DFT results

## Bi2Ge3O9 (P63/m)
RPBE results
volume: 17.1 Å³ per atom
lab value: volume 14.86 Å³/atom (diffraction)

## K3Ta2AsS11 (Cc)
r²SCAN+rVV10 results
volume: 24.4 Å³ per atom
lab value: volume 24.22 Å³/atom (100 K, diffraction)

## YGa (Cmcm)
DFT (PBE) results
volume: 24.1 Å³ per atom
lab value: volume 23.79 Å³/atom (diffraction)

## CsTi3Bi5 (P6/mmm)
r2SCAN meta-GGA results
volume: 31.6 Å³ per atom

## chalcopyrite silver gallium disulfide
HSEsol results
volume: 21.0 Å³ per atom
lab value: volume 21.30 Å³/atom (diffraction)

## trigonal tellurium
r²SCAN+rVV10 results
volume: 34.2 Å³ per atom
lab value: volume 33.77 Å³/atom (diffraction)

## CdCuO6Se2 (P21/c, no. 14)
r²SCAN0 results
volume: 14.1 Å³ per atom
lab value: volume 14.13 Å³/atom (293 K, diffraction)

## cubic yttrium sesquioxide (Ia-3, no. 206)
r²SCAN+D4 results
volume: 14.8 Å³ per atom
lab value: volume 14.91 Å³/atom (diffraction)